DFT results

orthorhombic PtAgCuAl [No. 47], -1.6% biaxial strain in the (001) plane
functional: PET-MAD-S 1.6 (machine-learned potential)
volume: 14.2 Å³/atom

hexagonal Sc3Ti3FeBiSb [No. 189]
functional: SevenNet-0 (machine-learned potential)
volume: 20.1 Å³/atom

monoclinic C20H18 [No. 5]
functional: r2SCAN+rVV10
volume: 8.7 Å³/atom
experimental value: volume = 9.16 Å³/atom (130 K, diffraction)

trigonal HfPt2S2Se4 [No. 156]
functional: rev-vdW-DF2
volume: 21.6 Å³/atom

monoclinic CsKIn2O2 [No. 8]
functional: optB88-vdW
volume: 26.0 Å³/atom

orthorhombic Li7Cu [No. 47]
functional: DFT (PBEsol)
volume: 17.5 Å³/atom

half-Heusler TiNiGe [No. 216], +0.8% uniaxial strain along [111]
functional: DFT (r2SCAN)
volume: 14.8 Å³/atom

tetragonal Ti4MoIr3 [No. 139]
functional: PET-OMat-S (machine-learned potential)
volume: 15.1 Å³/atom

CrVZrN3 [P3m1]
functional: DFT-LDA
volume: 9.3 Å³/atom

orthorhombic indium tantalate (InTaO4) [No. 36]
functional: DFT (PBEsol)
volume: 12.9 Å³/atom
experimental value: InTaO4 (P2/c): volume = 11.98 Å³/atom (diffraction)

Ga2Al4N5As [P3m1]
functional: DFT (r2SCAN)
volume: 12.3 Å³/atom

tetragonal NaFeP [No. 129]
functional: vdW-DF-cx
volume: 16.0 Å³/atom

tetragonal Hf3ZrO8 [No. 121], -2% biaxial strain in the (001) plane
functional: DFT (r2SCAN)
volume: 10.8 Å³/atom

Cr4Al11 [P-1], at 4 GPa
functional: SOGGA
remark: doubtful: the cells may differ in a second way, such as a distortion that only some of them made, so their differences needn't come from the stated change
volume: 13.8 Å³/atom

rhombohedral Sn2Hg2SeTe3 [No. 166]
functional: DFT (r2SCAN)
volume: 28.9 Å³/atom

anatase (titanium dioxide), -0.5% uniaxial strain along [100]
functional: hybrid DFT (HSE06)
volume: 11.3 Å³/atom
experimental value: unstrained TiO2 (I41/amd): volume = 11.17 Å³/atom (diffraction)

tetragonal BaSrZr2O6 [No. 123]
functional: PET-MAD-S 1.6 (machine-learned potential)
volume: 14.5 Å³/atom

orthorhombic LaRu2Si [No. 63]
functional: DFT (PBEsol)
volume: 18.6 Å³/atom

tetragonal MnRh2Ga [No. 139]
functional: DFT (r2SCAN)
volume: 13.7 Å³/atom

orthorhombic CaCd [No. 62]
functional: optPBE-vdW
volume: 30.0 Å³/atom

tetragonal Fe5NiSi2 [No. 115]
functional: DFT (r2SCAN)
volume: 11.1 Å³/atom

orthorhombic Ga4PAsSb2 [No. 38], at 1.5 GPa
functional: hybrid DFT (HSE06)
volume: 24.5 Å³/atom

tetragonal TiMo4 [No. 87]
functional: PET-MAD-S 1.6 (machine-learned potential)
volume: 15.8 Å³/atom

PbTiGeO5 [C2/c]
functional: DFT (r2SCAN)
volume: 13.0 Å³/atom

trigonal Sc6AsN5 [No. 157], -0.5% biaxial strain in the (0001) plane
functional: SOGGA
volume: 15.4 Å³/atom

AuCuIn2Pb4 [P3m1]
functional: PET-MAD-S 1.6 (machine-learned potential)
volume: 26.9 Å³/atom

tetragonal La2MnZnAs2S2 [No. 115], +0.5% biaxial strain in the (100) plane
functional: DFT (PBEsol)
volume: 22.1 Å³/atom

monoclinic Y3Sc3C2 [No. 12], C2/m order with 61% unlike pairs
functional: r2SCAN+SOC
volume: 22.7 Å³/atom

Sc3FeS6 [R-3]
functional: DFT (r2SCAN)
volume: 20.7 Å³/atom

Cd2Zn3Te2O3 [P1]
functional: DFT (r2SCAN)
volume: 18.7 Å³/atom

NiCO3 [R-3c], +1% uniaxial strain along [1-100]
functional: DFT (PBEsol)
remark: not the ground state
volume: 8.8 Å³/atom
experimental value: unstrained NiCO3 (R-3c): volume = 9.05 Å³/atom (diffraction)

tetragonal Sr2Sc2O5 [No. 123], -1% uniaxial strain along [100]
functional: vdW-DF2
volume: 15.4 Å³/atom